Q: What does DFT-LDA give for MgZn₂O₃ (magnesium zinc oxide) (space group Cm) (Cm ordering, 44% unlike pairs)?
A: The formation energy is -2.11 eV per atom.

Task: estimate the DFT-LDA result for CoCu3 (space group C2/m).
Answer: density of states within about 0.2 eV of the Fermi level 0.833 states/eV per atom, mean Fermi velocity 3.002 10⁵ m/s, spin polarisation near the Fermi level -57.01 % and largest spin moment on one atom 1.403 μB

Q: What does MACE-MPA-0 (machine-learned potential) give for Mg₆CdZnO₈ (magnesium cadmium zinc oxide) (space group C2/m) (+1.5% axial strain in the [100] direction)?
A: The volume is 10.3 Å³ per atom.

Task: estimate the DFT (PBE) result for zinc-blende CdTe (under uniaxial strain of +1.6% in the [001] direction, other dimensions fixed).
Answer: energy relative to the unstrained cell 1.136 meV/atom and uniaxial stress, positive in tension 0.739 GPa

Q: What does DFT (PBE) give for Ru₃Sb (ruthenium antimonide) (space group Pm-3m)?
A: The bulk modulus is 225 GPa.

Task: estimate the DFT-LDA result for SrAl₄ intermetallic (space group I4/mmm) ((100) plane strained biaxially by +1.6%).
Answer: volume 21.5 Å³ per atom

Q: What does DFT (PBEsol) give for AgPt intermetallic (space group P3m1)?
A: The density is 16.10 g/cm³, the mean distance to the nearest neighbour is 2.769 Å, the lattice constant a is 2.769 Å, the lattice constant c is 9.409 Å and the mean distance from the Pt site to its 12 nearest neighbours is 2.802 Å.

Task: estimate the r2SCAN meta-GGA result for NbMoCo6 (space group P-6m2) (remark: doubtful: it includes the strain energy of another functional's geometry).
Answer: formation energy 0.02 eV per atom

Task: estimate the DFT (PBE) result for InGa3AlSb5 (space group R3m) (+2% biaxial strain in the (0001) plane, other dimensions held).
Answer: calculated band gap 0.00 eV

Task: estimate the DFT (PBE) result for Pb₂ScAsO₆ (space group Fm-3m).
Answer: volume 12.7 Å³ per atom

Task: estimate the DFT (PBE) result for SnZrPbBaO₆ (space group Pmm2).
Answer: formation energy -2.45 eV per atom

Q: What does TPSS give for a 2D form of ZnMgPI (remark: doubtful)?
A: The electron affinity is 2.15 eV.

Task: estimate the SevenNet-l3i5 (machine-learned potential) result for As (space group Pm-3m).
Answer: longitudinal speed of sound in a polycrystal 4.792 km/s, transverse speed of sound in a polycrystal 2.666 km/s and elastic Debye temperature 324.1 K
In experiments on As (phase not stated), the Debye temperature is 282 K (calorimetric, near 0 K, from T^3 law).

Q: What does r2SCAN meta-GGA give for RuWO5 (space group Amm2) (+1.5% biaxial strain in the (100) plane, other dimensions held) (remark: doubtful: it includes the strain energy of another functional's geometry)?
A: The energy relative to the unstrained cell is 5.413 meV/atom.

Q: What does DFT (PBE) give for W₄Ni₃ intermetallic (space group Fmm2)?
A: The density is 15.47 g/cm³, the mean distance to the nearest neighbour is 2.537 Å, the lattice constant a is 3.381 Å, the lattice constant b is 4.141 Å, the lattice constant c is 27.94 Å and the mean distance from the Ni site to its 14 nearest neighbours is 2.761 Å.

Q: What does PBE+D3(BJ) give for VPtTe₄ (vanadium platinum telluride) (space group P2/m) ((001) plane strained biaxially by -1%)?
A: The volume is 24.3 Å³ per atom.

Q: What does DFT (PBEsol) give for MgCaAl₄O₈ (magnesium calcium aluminum oxide) (space group F-43m)?
A: The bulk modulus is 179 GPa.

Task: estimate the PET-MAD-S 1.6 (machine-learned potential) result for Na₃V₆N₁₁ (sodium vanadium nitride) (space group P4bm) ((100) plane strained biaxially by +3.6%).
Answer: volume 14.8 Å³ per atom

Task: estimate the r2SCAN meta-GGA result for HfNb₂Mo₃N₆ (hafnium niobium molybdenum nitride) (space group P3m1) (+1.5% axial strain in the [1-100] direction).
Answer: volume 10.6 Å³ per atom

Q: What does DFT (PBEsol) give for TiWO5 (space group I4mm) (at 4 GPa)?
A: The volume is 16.7 Å³ per atom.

Q: What does DFT (PBEsol) give for Zr₂Ni intermetallic (space group I4/mcm)?
A: The density of states within about 0.2 eV of the Fermi level is 1.027 states/eV per atom.

Q: What does DFT (PBE) give for ordered Sn₀.₅Si₀.₅O₂ (space group F-43m)?
A: The mean electron effective mass is 0.48 electron masses.

Task: estimate the DFT (PBEsol) result for GaAlNSb (space group Pmm2).
Answer: lowest optical phonon at the zone centre (negative if imaginary) 99.57 cm⁻¹

Q: What does DFT (PBEsol) give for Mo (space group Im-3m)?
A: The elastic constant C44 is 106.0 GPa, the Poisson's ratio (Hill average) is 0.306, the longitudinal speed of sound in a polycrystal is 6.561 km/s, the transverse speed of sound in a polycrystal is 3.469 km/s and the elastic Debye temperature is 464.4 K.
When it is measured, the C44 is 109.2 GPa (single crystal, 273 K), the Poisson's ratio is 0.32 (bcc, 298 K), the longitudinal speed of sound is 6.3 km/s, the transverse speed of sound is 3350 m/s (298 K) and the Debye temperature is 460 K (calorimetric, natural isotopic composition).

Task: estimate the r2SCAN+D3(BJ) result for As₂STe₂ (space group Cm) (at the lattice parameters of Sb₂STe₂).
Answer: calculated smallest direct gap 0.448 eV

Q: What does DFT (PBEsol) give for ordered AlAs₀.₂₅Sb₀.₇₅ (space group I-42m) ((001) plane strained biaxially by +2.4%)?
A: The lattice constant a is 6.192 Å, the lattice constant c is 11.77 Å, the density is 4.033 g/cm³, the mean distance to the nearest neighbour is 2.575 Å, the shortest distance from Al to its first shell of neighbours is 2.509 Å and the longest distance from Al to its first shell of neighbours is 2.704 Å.

Q: What does DFT-LDA give for BiY₃O₄Se₂ (space group Amm2) ((010) plane strained biaxially by +1%) (remark: doubtful: the k-points may have missed a band edge, or a crossing of bands)?
A: The hole mass (harmonic mean over directions) is 0.671 m_e.

Task: estimate the r2SCAN meta-GGA result for Ag₅CuSn₂ intermetallic (space group Pm) (under uniaxial strain of +2% in the [010] direction, other dimensions fixed).
Answer: density of states within about 0.4 eV of the Fermi level 0.264 states/eV per atom, energy relative to the unstrained cell 3.135 meV/atom and uniaxial stress, positive in tension 2.519 GPa

Task: estimate the r2SCAN meta-GGA result for Nb₂O₅ (niobium oxide) (space group Pbam) (+1% axial strain in the [010] direction).
Answer: volume 17.1 Å³ per atom
Measurements on unstrained Nb2O5 (C2/c) find a volume of 11.91 Å³/atom (diffraction).

Task: estimate the PET-OMAD-S (machine-learned potential) result for In4AlAsSb4 (space group R-3m).
Answer: formation energy 0.00 eV per atom

Q: What does r2SCAN meta-GGA give for Ge3Si3N8 (space group P31c) (+3% biaxial strain in the (0001) plane)?
A: The strain normal to the (0001) plane is -1.550 %.

Task: estimate the DFT (PBEsol) result for SrCaNCl (space group R3m) (remark: doubtful).
Answer: hole mass (harmonic mean over directions) 2.366 m_e